* WSiC2 in P3m1, -1.5% uniaxial strain along [11-20], other dimensions held: PBE calculated E$_{gap}$ 0.0 eV
* YSc2In2N5 in I4/mmm: HSE06 calculated E$_{gap}$ 1.7 eV
* Li$_{2}$AgSb in Cmcm, No. 63: PBE calculated E$_{gap}$ 0.2 eV
* SiGe in P3m1, No. 156, (10$\bar{1}$0) plane strained biaxially by -1%: PBEsol0 calculated E$_{gap}$ 1.5 eV [measured: Si0.5Ge0.5 (alloy, amorphous): optical gap = 1.45 eV (film, hydrogenated a-Si,Ge:H, about 50 at.% Ge, glow discharge, Tauc plot)]
* Al2GaP2As in P3m1, -1% uniaxial strain along [11-20]: PBEsol calculated E$_{gap}$ 1.0 eV
* PbSnPBi in R3m, No. 160: r²SCAN+rVV10 calculated E$_{gap}$ 0.2 eV
* Y$_{3}$Si$_{6}$N$_{11}$ in P4bm, No. 100: HSE06@PBE calculated E$_{gap}$ 4.5 eV
* MgZnW$_{2}$O$_{8}$ in P2, No. 3, [001] axis strained by +1%, remaining dimensions unchanged: PBE calculated E$_{gap}$ 3.1 eV
* AlB7P8 in Fmm2: PBE+D3(BJ) calculated E$_{gap}$ 0.4 eV
* ilmenite-type magnesium metagermanate, under an applied pressure of 2.5 GPa: HSE06@PBE calculated E$_{gap}$ 6.0 eV [measured: MgGeO3 (Pbca) at ambient pressure: optical gap = 5.68 eV (polycrystal, 295 K, diffuse reflectance)]
* NiRhAl$_{2}$ in P4/mmm, No. 123, under an applied pressure of 12 GPa: PBEsol calculated E$_{gap}$ 0.0 eV
* Si$_{5}$Ge$_{3}$ in P$\bar{4}$3m, No. 215: B3LYP calculated E$_{gap}$ 1.7 eV
* Zr$_{2}$Ni$_{2}$GeSi$_{3}$ in Pm, No. 6, in the Ti$_{2}$Ni$_{2}$GeSi$_{3}$ lattice: r2SCAN calculated E$_{gap}$ 0.0 eV
* SnGe$_{2}$N$_{4}$ in R3m, No. 160: PBE0@PBE calculated E$_{gap}$ 2.5 eV
* ZrSiO4 in Cmmm: HSE06@PBE calculated E$_{gap}$ 3.4 eV [measured: ZrSiO4 (body-centred tetragonal, I41/amd): band gap = 6.5 eV (approximate experimental value)]
* SnSO$_{4}$ (stannous sulfate), free-standing 2D crystal, biaxial in-plane strain ε = +0.5%: HSE06@PBE calculated E$_{gap}$ 5.5 eV
* PbTiO3 in Pm-3m, on the lattice of PbSnO3: HSEsol calculated E$_{gap}$ 2.8 eV
* Pt$_{3}$CdSe$_{4}$, free-standing 2D crystal: HSEsol calculated E$_{gap}$ 1.1 eV
* GaAl$_{3}$N$_{4}$ in P3m1, No. 156, (0001) plane strained biaxially by -1%: HSE06@PBE calculated E$_{gap}$ 4.8 eV [measured: Al0.75Ga0.25N (alloy, wurtzite, P63mc): band gap = 5.25 eV (film, 300 K, deep-UV photoluminescence)]
* Ba$_{3}$Au$_{2}$ in R$\bar{3}$, No. 148, (0001) plane strained biaxially by -2%: PBEsol calculated E$_{gap}$ 0.0 eV
* MoGeSi in I4mm, No. 107, (001) plane strained biaxially by -1%: PBE calculated E$_{gap}$ 0.0 eV
* KLi2BN2 in I4/mmm, +1.5% biaxial strain in the (110) plane, other dimensions held: GW (G0W0@PBE) calculated E$_{gap}$ 5.2 eV
* NaNbS$_{2}$ in P6$_{3}$/mmc, No. 194, (10$\bar{1}$0) plane strained biaxially by -3%: PBEsol calculated E$_{gap}$ 0.6 eV
* K$_{4}$BePAs in R3m, No. 160, sheared by +2.25% between the [1$\bar{1}$00] and [0001] axes: HSE06@PBE calculated E$_{gap}$ 1.6 eV